Simulation summary

At the B3PW91 level, BaSrTiS₄ [#107] shows a computed E_g (direct) of 1.210 eV.
At the SevenNet-l3i5 (machine-learned potential) level, Ge₅SSe₃Te [#160] (remark: doubtful: it relaxed to a cell whose proportions differ from the given one's by over 8%; without LO-TO splitting) shows an ω_max(Γ) of 249 cm⁻¹.
According to GGA-PBEsol, Ba₂La₂Cu₂Se₃S₃ [#6] (+3% (001) biaxial strain) (remark: doubtful) has a hole eff. mass (directional harmonic avg.) of 2.132 m_0.
At the r²SCAN level, MnRu₃Co [#107] (remark: not the ground state; doubtful) shows an electronic density of states near the Fermi level (within about 0.2 eV) of 1.011 states/eV per atom, a spin polarization P close to the Fermi level of 5.03 % and a highest spin magnetic moment among all atomic sites of 3.705 μB.
According to r²SCAN, MgZnBiSbN₄ [#7] has a photon energy at which the absorption coefficient reaches 10 μm⁻¹ of 1.936 eV, an optical reflectivity at a wavelength of 589 nm of 36.69 %, a real part of the complex refractive index at 589 nm of 3.718, a k at 589 nm of 1.111, a real part of the complex refractive index at 193 nm of 2.132 and a k at 193 nm of 1.380.
According to GGA-PBEsol, LaNiSb [#194] (+3.6% (10-10) biaxial strain) has an electronic density of states near the Fermi level (within about 0.2 eV) of 0.559 states/eV per atom, a ΔE vs. the undeformed cell of 17.34 meV/atom and a mean biaxial stress (tension positive) of 3.352 GPa.
At the r²SCAN level, YLuN₂ [#164] (external pressure of 16 GPa) shows an optical transition energy (median) of 3.152 eV.
According to r²SCAN+D3(BJ), Mg₂Al₂S₂Se₃ [#164] has a mean atomic volume of 21.7 Å³ per atom.
At the r²SCAN level, Au₂InBi₃ [#123] shows a mean atomic volume of 25.8 Å³ per atom.
According to rev-vdW-DF2, ordered FeSn₀.₈Si₀.₂ [#123] has an electronic density of states near the Fermi level (within about 0.2 eV) of 0.586 states/eV per atom, a spin polarization P close to the Fermi level of 15.52 % and a highest spin magnetic moment among all atomic sites of 0.184 μB.
At the r²SCAN level, Ag4Sb [C2/m] shows an average Sb-site bond length (12 nearest neighbors) of 3.010 Å.
According to HSE, AgAuSn [#216] has an electronic density of states near the Fermi level (within about 0.2 eV) of 0.323 states/eV per atom and an average Fermi velocity of 12.91 10⁵ m/s.
At the GGA-PBEsol level, TaNi4Al5 [P4/mmm] (+1.5% biaxial strain in the (001) plane) (remark: doubtful) shows a ΔE vs. the undeformed cell of 3.057 meV/atom.
According to DD-RSH-CAM, Ca₂MoSeO₈ [#82] (+5.4% shear deformation between [110] and [001]) has a computed E_g (direct) of 7.265 eV.
At the PET-OMat-S (machine-learned potential) level, Co₄Pd₄PtCu₄ [#87] shows a lowest zone-centre optic mode frequency (negative when imaginary) of 86.75 cm⁻¹.
At the DFT-LDA level, YSi2 [Fm-3m] (remark: doubtful: it includes the strain energy of another functional's geometry) shows an energy per atom referenced to the I41/amd structure of 782.9 meV/atom.
According to optB86b-vdW, Zr₄MnCu [#123] has a computed energy band gap of 0.00 eV.
In the lab, TiO2 (I41/amd) shows a highest zone-centre phonon of 639 cm⁻¹ (anatase, powder, Raman). According to GGA-PBEsol, anatase TiO₂ (remark: without LO-TO splitting) has an ω_max(Γ) of 622 cm⁻¹.
According to PET-OMat-S (machine-learned potential), TiRuFeAl [#216] has a Hill shear modulus of 87.01 GPa, a Young's modulus E in the Hill approximation of 224.9 GPa, a c11 of 279.7 GPa, a c12 of 131.3 GPa, a c44 of 96.78 GPa and a ν_VRH of 0.293.
At the r²SCAN level, Chevrel-phase Mo₃S₄ (-0.75% [1-100] uniaxial strain) shows a ΔE vs. the undeformed cell of 0.296 meV/atom and a longitudinal stress in uniaxial tension (+) or compression (−) of -0.530 GPa.
According to optPBE-vdW, SrLiSb [#194] has a c13 of 18.74 GPa, a c33 of 48.09 GPa, a c44 of 29.04 GPa, a ν_VRH of 0.177, a speed of sound (longitudinal, polycrystalline) of 4.109 km/s and a speed of sound (shear waves, polycrystal) of 2.573 km/s.
According to GGA-PBEsol, V₂MoIr₉ [#123] (remark: without LO-TO splitting) has an ω_max(Γ) of 267 cm⁻¹.
According to r²SCAN, TiTaCo3Ag [R3m] has an electronic density of states near the Fermi level (within about 0.2 eV) of 0.869 states/eV per atom, a spin polarization P close to the Fermi level of 21.06 % and a highest spin magnetic moment among all atomic sites of 1.757 μB.
According to BLYP, YbMnSb₂ [#129] (AFM ↑↓↑↓) (remark: doubtful) has an energy relative to the ferromagnetically initialized state of 4.083 meV per Mn atom.
At the r²SCAN+rVV10 level, TaNbZr₂Se₆Te₂ [#156] shows a mean atomic volume of 25.0 Å³ per atom.
At the HSE level, GaSb [#10] (lattice parameters set to GaBi values) shows an electronic density of states near the Fermi level (within about 0.2 eV) of 0.422 states/eV per atom and an average Fermi velocity of 11.31 10⁵ m/s.
According to GGA-PBEsol, ScNaS₂O₈ [#12] (remark: doubtful) has a hole eff. mass (directional harmonic avg.) of 3.141 m_0.
At the optPBE-vdW level, Hf₃ZrSe₃Te₅ [#156] (external pressure of 4 GPa) shows a mean atomic volume of 26.6 Å³ per atom.
According to HISS, Zr₂TiCo₂Si₃ [#36] (biaxially strained by +2% in the (001) plane, cell otherwise fixed) has an electronic density of states near the Fermi level (within about 0.4 eV) of 0.438 states/eV per atom, a ΔE vs. the undeformed cell of 15.86 meV/atom and a mean biaxial stress (tension positive) of 8.384 GPa.
At the PET-OMat-S+D3(BJ) (machine-learned potential) level, Hg7S2Se2Te3 [R3m] shows a ΔH_f of -0.11 eV atom⁻¹.
At the MS2 level, ordered Ta₁.₅Nb₀.₅Mo [#139] shows a computed energy band gap of 0.00 eV.
At the GGA-PBEsol level, Au₇Ni₂In₂ [#12] (lattice parameters set to Au₇Ag₂In₂ values) shows an electronic density of states near the Fermi level (within about 0.4 eV) of 0.795 states/eV per atom, a spin polarization P close to the Fermi level of -33.44 % and a highest spin magnetic moment among all atomic sites of 0.391 μB.